Simulation summary

2H-SiC in P63mc, (10-10) surface, 13.4 Å film, hydrogen-capped by HSE06@PBE → calculated band gap 3.6 eV; vs lab value: bulk SiC (2H, P63mc): band gap 3.3 eV (298 K, indirect, approximate)
tin disulfide (SnS2) in I-42d by PBE0@PBE → calculated band gap 3.5 eV; vs lab value: SnS2 (P-3m1): band gap 2.17 eV
Sb2OS2 in C2/m, sheet, 2 layers by optB88-vdW → calculated band gap 1.6 eV
Ga4AlP5 in Imm2 by HSE06@PBE → calculated band gap 2.3 eV
calcite-type sodium nitrate by PBEsol → calculated band gap 3.0 eV
PdTeSe in P213 by PBE → calculated band gap 0.0 eV
zinc-blende CdSe in F-43m, (110) surface, 6.5 Å film by GLLB-SC → calculated band gap 2.7 eV; vs lab value: bulk CdSe (sphalerite, F-43m): band gap 1.7 eV (300 K, direct)
zinc-blende boron antimonide by HSE06@PBE → calculated band gap 1.2 eV
Sn2SSe in R-3m by HSEsol (remark: doubtful: the step to a band edge, which was taken from another method's bands, may not hold here) → calculated band gap 0.0 eV
layered perovskite KLaTiO4, (100) surface plane, 9.5 Å thick layer by HSE06 → calculated band gap 4.2 eV; vs lab value: bulk KLaTiO4 (P4/nmm): band gap 4.09 eV (powder)
FeAsS in P21/c, (010) surface, 14.0 Å film by r2SCAN+rVV10 (remark: doubtful: the gap is so narrow that the bands may be crossed or inverted) → calculated band gap 0.1 eV; vs lab value: bulk FeAsS (P21/c): band gap 0.78 eV
Bi4S4I3Cl in Pm by HSE06@PBE → calculated band gap 2.4 eV
In2TaSbO8 in Cm by mBJ → calculated band gap 3.3 eV
orthorhombic germanium monosulfide in Pnma, 2D sheet, 3-layer by rev-vdW-DF2 → calculated band gap 1.3 eV; vs lab value: GeS (Pnma): band gap 1.6 eV (nanostructure, 60 layers, absorption edge)
CsKPtCl3Br3 in R3m, (11-20) surface plane, 3.7 Å thick layer by PBE → calculated band gap 2.0 eV
In2AlGaS3Se in Pm by HSE06@PBE → calculated band gap 1.9 eV